* MgCdSn2O6 (R3): DFT (PBEsol) hole mass (harmonic mean over directions) 2.162 m_e
* PNbS₄ (Cm): PBE+D3(BJ) hole mass (harmonic mean over directions) 0.656 m_e
* Ge3Si3N8 (Pm), +4.5% shear strain between [100] and [010]: DFT (PBEsol) hole mass (harmonic mean over directions) 1.202 m_e, energy relative to the unstrained cell 5.353 meV/atom, shear stress 3.333 GPa
* MnO2 (P42nm), +0.5% uniaxial strain along [110]: r2SCAN meta-GGA hole mass (harmonic mean over directions) 1.741 m_e, largest spin moment on one atom 2.388 μB, energy relative to the unstrained cell 0.329 meV/atom, uniaxial stress, positive in tension 2.304 GPa; vs experiment: unstrained MnO2 (P42/mnm): ordered moment = 2.34 μB (for Mn)